Calculated properties

DFT (PBE) gives BaCuSn [P4/nmm] a net magnetic moment of 0.00 μB/atom.
hybrid DFT (HSE06) gives K2NiF4-type Sr2TiO4 a volume of 13.5 Å³/atom. As measured, Sr2TiO4 (I4/mmm) has a volume of 13.58 Å³/atom (diffraction).
hybrid DFT (HSE06) gives Mg2CdAs2 [P3m1, trigonal] a computed band gap of 0.94 eV.
r²SCAN+rVV10 gives TlNbO4 [C2/c, monoclinic] a shear modulus of 42 GPa and a Young's modulus of 114 GPa.
r²SCAN+U predicts that Rb2ZnCrF6 [P4/mbm, tetragonal] has a formation energy of -2.85 eV/atom.
DFT (r2SCAN) predicts that Ba4Nb4O11 [P4/mmm] has a largest atomic moment of 0.61 μB, a magnetisation of 0.10 T, a size of the spin polarisation at Fermi level of 8 % and a lead of parallel spins over the best other order of 12 meV per magnetic atom.
r²SCAN+rVV10 gives LaYSi2Te6 [R3, rhombohedral] a volume of 34.6 Å³/atom.
DFT (LDA) gives CaTa2O6 [Pmc21] (compare: structure) a volume in LDA of 12.48 Å³ per atom and a formation energy in LDA of -3.339 eV per atom. As measured, CaTa2O6 (Pnma) has a volume of 12.41 Å³/atom (diffraction).
r²SCAN+rVV10 predicts that Cs2LuInCl6 [R-3] has a volume of 33.3 Å³/atom.
DFT (r2SCAN) gives Gd2Cu10P7 [R-3m] (remark: the magnetic order is undecided) a net magnetic moment of 0.00 μB/atom.
hybrid DFT (HSE06) gives BaCO3 [P4bm, tetragonal] a computed least direct gap of 5.45 eV and a density of 4.73 g/cm³. In experiments on BaCO3 (witherite, Pnma), the density is 4.29 g/cm³ (specific gravity).
r²SCAN+U+rVV10 gives γ-Fe2WO6 a largest atomic moment of 3.95 μB, a magnetisation of 0.00 T and a lead of parallel spins over the best other order of -101 meV per magnetic atom.
hybrid DFT (HSE06) gives Cd2SeS [I-42d, tetragonal] a formation energy of -0.76 eV/atom.
DFT (PBE) gives Ti2NbCu [P4/mmm, tetragonal] a formation energy of -0.03 eV/atom.
DFT (r2SCAN) predicts that Pd2MnGa [I4/mmm, tetragonal] has a bulk modulus of 152 GPa.
DFT (r2SCAN) gives CaYb4O5 [I4/m, tetragonal] (spin polarisation off) a bulk modulus of 128 GPa.
r²SCAN+rVV10 gives Fe(OH)Cl2·H2O [P1, triclinic] a volume of 13.2 Å³/atom.
r²SCAN+rVV10 gives VPO4 [Pmn21] a volume of 10.2 Å³/atom. Experimentally, VPO4 (Cmcm) has a volume of 10.65 Å³/atom (diffraction).
r²SCAN+rVV10 predicts that TaSbIF7 [P21, monoclinic] has a net magnetic moment of 0.00 μB/atom.
DFT (r2SCAN) predicts that Sr2ZnSi [R3m, rhombohedral] has a formation energy of -0.40 eV/atom.
DFT (r2SCAN) gives the (105) surface of Nb4Al [I4/mmm] a surface energy of 2.19 J/m2.
DFT (PBE) gives LiScNiSi [F-43m, cubic] a density of 4.32 g/cm³, an energy above competing phases of 27 meV/atom and a cohesive energy of 4.40 eV/atom.
DFT (PBE) predicts that Mg3NF3 [Pm-3m, cubic] has a net magnetic moment of 0.00 μB/atom.
DFT (r2SCAN) gives Ti3Fe4Sb3 [P3m1] a volume of 16.0 Å³/atom.